DFT results

With r²SCAN, we obtain for SnCu₂Au [P6̄m2] a density of 10.44 g/cm³, a mean distance to the nearest neighbour of 2.538 Å, a lattice constant a of 4.085 Å, a lattice constant c of 4.874 Å and a mean distance from the Au site to its 6 nearest neighbours of 2.651 Å. Calculations on RuV₂CoO₆ [R3] (-1% (0001) biaxial strain) with rSCAN (remark: doubtful) yield a net magnetic moment of 0.50 μB per atom. With GGA-PBEsol, we obtain for WO3 [Pm-3m] (-0.75% biaxial strain in the (110) plane) (remark: without LO-TO splitting) a highest zone-center phonon frequency of 589 cm⁻¹. Calculations on NiBN₂ [P6̄m2] with rev-vdW-DF2 yield a formation energy of 0.25 eV per atom. Calculations on LaTeF [P4/nmm] with GGA-PBEsol yield a theoretical smallest direct gap of 0.446 eV. With MACE-MPA-0 (machine-learned potential), we obtain for Al₂V₃Ti₃C₄ [P3m1] a shear modulus (Hill average) of 127.4 GPa, a Young's modulus (Hill average) of 314.9 GPa, an elastic constant C11 of 376.1 GPa, an elastic constant C12 of 121.8 GPa, an elastic constant C13 of 115.9 GPa and an elastic constant C33 of 334.2 GPa. Calculations on TaSi₂ [P6/mmm] with r²SCAN yield a volume of 14.5 Å³ per atom. In the lab, TaSi2 (P6422) shows a volume of 14.47 Å³/atom (diffraction). Calculations on SnCdHgSe₂S₂ [C2] with GGA-PBEsol yield a mean distance from the Cd site to its 4 nearest neighbours of 2.584 Å.